Simulation summary

crystal	symmetry	system	measured	theory	remark	result
Nb2O5 (niobium oxide)	C2/m	+1.6% uniaxial strain along [100]	unstrained Nb2O5 (C2/m): volume 14.64 Å³/atom (diffraction)	SOGGA11	doubtful: it relaxed to a cell whose proportions differ from the given one's by over 8%	V/N 18.5 Å³/atom
CaBiN (calcium bismuth nitride)	Pmmn	-	-	SCAN+rVV10	-	formation energy -0.59 eV atom⁻¹